Ge3Si3N8 (R3, rhombohedral), substitutional B impurity at the Si site, site fraction 1/6; SCAN; theoretical widest band gap in the vicinity of the Fermi level 3.486 eV; theoretical energy gap between occupied and unoccupied states 0.000 eV
Cd2SeTe (P3m1, trigonal), (11-20) facet, t_film = 4.4 Å; LDA; E_vac − E_VBM 5.84 eV
Ir2PtNiSi4 (Pm, monoclinic); GGA-PBE; lattice constant a 5.417 angstrom; b lattice parameter 3.494 angstrom; lattice parameter c 6.011 angstrom
AgAlTe2 (Fdd2, orthorhombic); MS2; m_e* 0.13 m_0
MoNi3 (Pmmn, orthorhombic), (100) facet, t_film = 6.2 Å; LDA; DOS within ~0.2 eV of E_F 0.966 states/eV per atom
PtAuSn8 (C2, monoclinic), neutral Au-on-Sn antisite defect (site 2 of 2), 30 atoms/cell; GGA-PBEsol; DOS within ~0.4 eV of E_F 0.411 states/eV per atom
TiWAl6 (C2/m, monoclinic), substitutional Cd impurity at the Al site (next to 8 Al, 2 Ti and 2 W), site fraction 1/18; r²SCAN; lattice constant a 9.246 angstrom; b lattice parameter 3.803 angstrom; lattice parameter c 7.679 angstrom; average distance from the dopant site to its 12 nearest neighbors 2.832 angstrom; change in cell volume per atom 1.764 %
Sn2GeSi (P3m1); GGA-PBE; DOS within ~0.4 eV of E_F 0.138 states/eV per atom
Ga4AlAs4Sb (Cm, monoclinic), (010) facet, t_film = 4.1 Å; GGA-PBEsol; mean distance to the closest neighbouring atom 2.420 angstrom; film thickness measured between the outermost atomic centers 3.166 angstrom; minimum distance between any two atoms 2.393 angstrom
La2CeIr9 (R3m, rhombohedral); PET-OMat-S (machine-learned potential); highest Gamma-point phonon wavenumber of the calculated cell 214.6 cm^-1; mixing energy relative to LaIr3 and CeIr3 in the R-3m structure 4.045 meV per atom
SnSiO4 (Cmmm, orthorhombic), (010) facet, t_film = 16.3 Å; GGA-PBEsol; CBM depth below vacuum 5.88 eV
Ca3NbO4 (Pm-3m, cubic), substitutional Mg impurity at the Ca site, site fraction 1/12; GGA-PBE; DOS within ~0.4 eV of E_F 0.388 states/eV per atom
HfZr2Se6 (R-3, rhombohedral), 2D slab, number of layers: 1; LDA; CBM depth below vacuum 5.37 eV
MgFeF4, (100) thin film, t_film ≈ 10 Å, surface ∥ parent {110}_tet, Br replacing the outermost F; GGA-PBEsol; mean distance to the closest neighbouring atom 2.070 angstrom; vertical height h between the lowest and highest atoms 10.99 angstrom; substituent–host nearest-neighbor distance in the film 2.568 angstrom
Li2AgP (P63/mmc), (0001) surface, 15.3 Å film; PW91; DOS within ~0.2 eV of E_F 0.070 states/eV per atom
Hf6ZrMoN4 (Imm2); SevenNet-0 (machine-learned potential); highest Gamma-point phonon wavenumber of the calculated cell 532.4 cm^-1
InGaAlSb3 (Imm2, orthorhombic), (010) facet, t_film = 4.4 Å; PET-OMat-S+D3(BJ) (machine-learned potential); surface energy σ 0.56 J/m2
ZrTiSe4 (P2/m, monoclinic); LDA (VWN); DOS within ~0.2 eV of E_F 0.234 states/eV per atom
GdPd3 (Pm-3m, cubic), (111) facet, t_film = 7.1 Å; MACE-MPA-0 (machine-learned potential); surface energy σ 1.28 J/m2
ReFe3 (P6_3/mmc, hexagonal); GGA-PBE; DOS within ~0.2 eV of E_F 0.989 states/eV per atom
CsCl-type PdCu, (110) facet, t_film = 6.3 Å; LDA; theoretical band-gap energy 0.00 eV [observed: bulk PdCu (Pm-3m): band gap 0 eV (metallic, no gap)]
In3As2Sb (P3m1, trigonal), (11-20) facet, t_film = 4.4 Å; HSE03; E_vac − E_VBM 5.27 eV
RhCo (R-3m, rhombohedral), substitutional Ni impurity at the Co site, site fraction 1/16; GGA-PBEsol; DOS within ~0.4 eV of E_F 1.431 states/eV per atom; spin polarisation in the vicinity of the Fermi level -19.54 %; maximum site-projected spin moment 1.731 μB
Ag2Cu3NiSn2 (Amm2, orthorhombic), substitutional Bi impurity at the Sn site (site 1 of 2), 25% Bi-doped; GGA-PBEsol; lattice constant a 4.420 angstrom; b lattice parameter 5.538 angstrom; lattice parameter c 10.14 angstrom; average distance from the dopant site to its 12 nearest neighbors 2.894 angstrom; change in cell volume per atom 2.649 %